Simulation summary

[AM05] Nb (columbium): atomic volume = 17 Å^3/atom; vs experiment: volume = 18.07 Å³/atom (diffraction)
[PBEsol] cubic Ta₃Nb (space group Fm3̄m): atomic volume = 18 Å^3/atom
[MACE-MPA-0 (machine-learned potential)] monoclinic YSc₄N₅ (space group C2/m): atomic volume = 12 Å^3/atom
[MACE-MPA-0 (machine-learned potential)] HfTiO4 (space group I41/a): atomic volume = 11 Å^3/atom